| Formula | Space group | Case | expt. | Method | Remark | Result |
|---|---|---|---|---|---|---|
| BiPtS | P213, no. 198 | - | - | DFT (r2SCAN) | without scattering by electrons; metallic, and in good metals electrons carry most of the heat; the lattice part leaves out scattering by electrons, so may be too high | lattice thermal conductivity along a at 300 K by the Boltzmann equation in r2SCAN 2.16 W/(m K); lattice thermal conductivity along b at 300 K by the Boltzmann equation in r2SCAN 2.16 W/(m K); lattice thermal conductivity along c at 300 K by the Boltzmann equation in r2SCAN 2.16 W/(m K); mean lattice thermal conductivity with one isotope of each element at 300 K by the Boltzmann equation in r2SCAN 2.17 W/(m K); lattice thermal conductivity in its best direction at 300 K by the Boltzmann equation in r2SCAN 2.16 W/(m K) |
| sigma-Ni2O7P2 | P21/c, no. 14 | - | - | r2SCAN+U | - | bulk modulus 137 GPa |
| stannite CuInS4Zn2 | - | - | - | an optimally tuned hybrid (PBE-based, with a spin-orbit correction) | - | calculated excess of the least direct gap over the band gap, by the optimally tuned hybrid 0.00 eV |
| GeSe2Sr | P21/c, no. 14 | temperature: 600, bands: hse06, carriers: electrons, doping: 19 | - | strained cells' stresses (r2SCAN+rVV10) | - | longitudinal modulus, as AMSET was given it 50 GPa |
| orthorhombic InLaO3 | - | - | - | AMSET (on r2SCAN's bands) | - | mobility of electrons in the photodiode 50.6 cm²/(V s); mobility of holes in the photodiode 10.6 cm²/(V s) |
| Fe7Ni5 | P4/mmm | - | - | DFT (r2SCAN) | - | density 8.38 g/cm³; energy above competing phases 15 meV/atom; cohesive energy 4.74 eV/atom; states at Fermi level 0.64 per eV per atom |
| BaO5Ti2 | C2, no. 5 | (010) slab | - | DFT (r2SCAN) | - | surface energy 0.94 J/m² |
| InNi2Ti | Fm-3m, no. 225 | - | formation enthalpy -114 kJ/mol, or -0.295 eV per atom (by high-temperature direct reaction calorimetry) | revTPSS | - | energy of formation -0.38 eV per atom |